DFT results

Crystal, Symmetry, Case, measured, Theory, Remark, Result
tetragonal Ni3Pt2Co3, P-4m2, (001) in-plane biaxial strain of +1.6%, -, EAM (force field), -, V/N 11.7 Å3/atom
monoclinic ordered W0.25Mo0.75Se0.25Te1.75, Pm, (001) in-plane biaxial strain of +0.8%, -, r2SCAN+D3(BJ), -, N(E) within ~0.4 eV of E_F 0.292 states/eV per atom; mean in-plane stress σ_∥ (positive = tensile) 1.116 GPa
WO2, Pa-3, -, WO2 (P21/c): volume = 11.09 Å³/atom (diffraction), PET-OMat-S (machine-learned potential), -, V/N 11.4 Å3/atom
ZrMn6Sn4Ge2, P6/mmm, -, -, DFT-PBE, -, V/N 16.4 Å3/atom
tetragonal Al3As2Sb, I-4m2, -, -, DFT (r2SCAN), doubtful, electron effective mass 0.34 m0
KYIn2Sb2, Pmm2, at 3 GPa, -, DFT-PBE, -, a-axis lattice constant 3.323 angstrom; lattice parameter b 4.870 angstrom; unit-cell edge length c 10.19 angstrom; D_calc 6.053 g/cm3; average nearest-neighbour interatomic distance 3.060 angstrom; first-shell ⟨d⟩ at the In site 2.954 angstrom
B2NP, Pmm2, -, -, GFN1-xTB (tight binding), doubtful, V/N 11.8 Å3/atom
trigonal Au3CsO2, P-3m1, (10-10) in-plane biaxial strain of -1.5%, -, vdW-DF-cx, doubtful: it relaxed to a cell whose proportions differ from the given one's by over 8%, V/N 21.7 Å3/atom
rhombohedral ordered PbZr0.5Ti0.5O3, R3m, -, "PbZr0.5Ti0.5O3 (alloy): bulk modulus = 76 GPa (ceramic, sample possibly porous)", DFT-PBEsol, -, bulk modulus B_0 133 GPa
rhombohedral lithium osmate, R-3c, +3% biaxial (0001) strain at constant perpendicular cell length, -, RPBE, -, computed E_gap 0.00 eV
δ-Ga3Ni5, -, -, volume = 11.92 Å³/atom (diffraction), DFT-PBE, -, V/N 12.0 Å3/atom
monoclinic Ti7VRb3O17, Cm, -, -, DFT (r2SCAN), -, maximum local spin moment 1.780 μB
tetragonal VTiHf2N4, P4mm, -, -, optB88-vdW, doubtful: it includes the strain energy of another functional's geometry, heat of formation -1.84 eV per atom
tetragonal Al2AgCo, P4/mmm, in the CoCuAl2 lattice, -, DFT-PBEsol, -, average nearest-neighbour interatomic distance 2.448 angstrom; mean distance d_avg of the 14 nearest atoms from the Ag site 2.739 angstrom
orthorhombic MoNbO4, Cmmm, external pressure of 2 GPa, -, DFT-PBE, -, V/N 11.5 Å3/atom
tetragonal Al3AuLa, I4mm, -, -, DFT (r2SCAN), -, N(E) within ~0.2 eV of E_F 0.243 states/eV per atom
rhombohedral Mg2SbI, R3m, -, -, PBE+D3(BJ), -, D_calc 3.533 g/cm3; average nearest-neighbour interatomic distance 2.763 angstrom; a-axis lattice constant 4.708 angstrom; unit-cell edge length c 21.84 angstrom; mean distance d_avg of the 4 nearest atoms from the Sb site 2.707 angstrom
rhombohedral NbBiCs4Br12, R-3m, in the Cs4BiNbI12 lattice, -, HSE06@PBE, -, computed smallest direct gap 2.083 eV
monoclinic In2Na2S3, C2/m, (010) in-plane biaxial strain of +0.8%, -, PET-MAD-S 1.6 (machine-learned potential), -, V/N 24.9 Å3/atom
Ru3PtPdNi, Pmm2, -, -, rSCAN, -, N(E) within ~0.2 eV of E_F 1.413 states/eV per atom
rhombohedral ordered Cd0.2Zn0.8S, R3m, [0001] axis strained uniaxially by +0.75%, -, PET-MAD-S 1.6 (machine-learned potential), -, V/N 20.7 Å3/atom
fluorite-type nickel disilicide, -, [001] axis strained uniaxially by -3%, -, RPBE, -, N(E) within ~0.2 eV of E_F 0.301 states/eV per atom; average Fermi velocity 6.696 10⁵ m/s; E_strain 2.090 meV per atom; uniaxial tensile stress (negative in compression) -1.955 GPa
orthorhombic TiCaO2Se, Pmm2, -, -, DFT (LDA), doubtful, harmonic mean of the directional hole effective masses 1.735 m0
triclinic MnCr2Li3O6, P-1, -, -, DFT (r2SCAN), -, maximum local spin moment 3.710 μB